monoclinic CBr4: calculated and measured properties

Density
- calculated, r²SCAN+D3(BJ): 3.667 g/cm³
- measured: 3.42 g/cm³

Volume
- calculated, rev-vdW-DF2: 29.86 Å³/atom
- calculated, r²SCAN+D3(BJ): 30.03 Å³/atom
- calculated, r²SCAN+rVV10: 29.15 Å³/atom
- calculated, PET-OMAD-S+D3(BJ) (machine-learned potential): 27.16 Å³/atom
- calculated, HSE06+D3(BJ): 29.43 Å³/atom
- calculated, rVV10: 28.91 Å³/atom
- measured: 31.88 Å³/atom (diffraction)